Calculated properties

PdSn3 [Cmce, no. 64] by r²SCAN -> volume 23.0 Å³/atom; vs experimental value: volume 22.60 Å³/atom (diffraction)
Ta3O8 [Pmma, no. 51], -1.5% [010] uniaxial strain by r²SCAN -> volume 13.3 Å³/atom; vs experimental value: unstrained Ta3O8 (Pmma): volume 13.02 Å³/atom (diffraction)